First-principles data

formula & space group & system & method & result & experiment \\
\hline
Ti$_4$MoCo & Amm2 & double counting: fixed, bands: pbesol, kelvin: 600 & PBEsol+DMFT at 600 K with a fixed double counting, paramagnetic & E$_g$ (DMFT, paramagnetic) 0.0 eV; DFT+DMFT mass enhancement factor 1.22; linear specific-heat coefficient γ (DMFT, per f.u.) 16.8 mJ/(mol K²); maximum single-axis long-lived local moment of the paramagnetic phase from DMFT 0.21 Bohr magnetons; highest DMFT-calculated instantaneous local moment along the quantization axis 1.72 Bohr magnetons & - \\
cubic SrNbO$_3$ & - & double counting: following, bands: pbesol, kelvin: 600 & PBEsol+DMFT at 600 K, paramagnetic & E$_g$ (DMFT, paramagnetic) 0.0 eV; DFT+DMFT mass enhancement factor 1.23; linear specific-heat coefficient γ (DMFT, per f.u.) 4.2 mJ/(mol K²); maximum single-axis long-lived local moment of the paramagnetic phase from DMFT 0.16 Bohr magnetons; highest DMFT-calculated instantaneous local moment along the quantization axis 1.49 Bohr magnetons & - \\
Ni2N & P4/mmm & - & PBEsol+DMFT at 600 K with a fixed double counting, paramagnetic & E$_g$ (DMFT, paramagnetic) 0.0 eV; DFT+DMFT mass enhancement factor 1.47; linear specific-heat coefficient γ (DMFT, per f.u.) 8.1 mJ/(mol K²); highest DMFT-calculated instantaneous local moment along the quantization axis 1.10 Bohr magnetons; maximum single-axis long-lived local moment of the paramagnetic phase from DMFT 0.17 Bohr magnetons & - \\
Mn2Co3Al & Cmmm & - & r2SCAN+DMFT at 600 K with a fixed double counting, paramagnetic & E$_g$ (DMFT, paramagnetic) 0.0 eV; highest DMFT-calculated instantaneous local moment along the quantization axis 3.38 Bohr magnetons; maximum single-axis long-lived local moment of the paramagnetic phase from DMFT 3.13 Bohr magnetons & - \\
Sr$_6$Ni & Pnma & - & PBEsol+DMFT at 600 K with a fixed double counting, paramagnetic & E$_g$ (DMFT, paramagnetic) 0.0 eV; DFT+DMFT mass enhancement factor 1.00; linear specific-heat coefficient γ (DMFT, per f.u.) 8.7 mJ/(mol K²); highest DMFT-calculated instantaneous local moment along the quantization axis 0.78 Bohr magnetons; maximum single-axis long-lived local moment of the paramagnetic phase from DMFT 0.02 Bohr magnetons & - \\
Cu2Sb-type MnAlGe & P4/nmm & - & PBEsol+DMFT at 600 K with a fixed double counting, paramagnetic & E$_g$ (DMFT, paramagnetic) 0.0 eV; highest DMFT-calculated instantaneous local moment along the quantization axis 2.71 Bohr magnetons; maximum single-axis long-lived local moment of the paramagnetic phase from DMFT 2.15 Bohr magnetons & band gap = 0 eV (metallic, no gap) \\
MnAl3 & I4/mmm & - & PBEsol+DMFT at 600 K with a fixed double counting, paramagnetic & E$_g$ (DMFT, paramagnetic) 0.0 eV; instantaneous local moment from dynamical mean-field theory 2.498 Bohr magnetons; long-time local moment from DMFT 1.84 Bohr magnetons & MnAl3 (phase not stated): band gap = 0 eV (metallic, no gap) \\
Co$_4$Ga$_3$Ge & R3 & - & r2SCAN+DMFT at 600 K with a fixed double counting, paramagnetic & E$_g$ (DMFT, paramagnetic) 0.0 eV & - \\
HfMoMn & Imma & double counting: fixed, kelvin: 600 & r2SCAN+DMFT at 600 K with a fixed double counting, paramagnetic & E$_g$ (DMFT, paramagnetic) 0.0 eV & - \\
Hf3NbCo8 & R3m & - & r2SCAN+DMFT at 600 K with a fixed double counting, paramagnetic & E$_g$ (DMFT, paramagnetic) 0.0 eV; DFT+DMFT mass enhancement factor 1.36; linear specific-heat coefficient γ (DMFT, per f.u.) 53.3 mJ/(mol K²); instantaneous local moment from dynamical mean-field theory 1.761 Bohr magnetons; long-time local moment from DMFT 0.22 Bohr magnetons & - \\
MgNi$_6$As$_4$ & P-6m2 & - & PBEsol+DMFT at 600 K with a fixed double counting, paramagnetic & E$_g$ (DMFT, paramagnetic) 0.0 eV; DFT+DMFT mass enhancement factor 1.30; linear specific-heat coefficient γ (DMFT, per f.u.) 16.2 mJ/(mol K²); highest DMFT-calculated instantaneous local moment along the quantization axis 1.00 Bohr magnetons; maximum single-axis long-lived local moment of the paramagnetic phase from DMFT 0.06 Bohr magnetons & - \\
V$_2$GaC MAX phase & - & - & r2SCAN+DMFT at 600 K with a fixed double counting, paramagnetic & E$_g$ (DMFT, paramagnetic) 0.0 eV; DFT+DMFT mass enhancement factor 1.20; linear specific-heat coefficient γ (DMFT, per f.u.) 6.2 mJ/(mol K²); highest DMFT-calculated instantaneous local moment along the quantization axis 1.77 Bohr magnetons; maximum single-axis long-lived local moment of the paramagnetic phase from DMFT 0.10 Bohr magnetons & - \\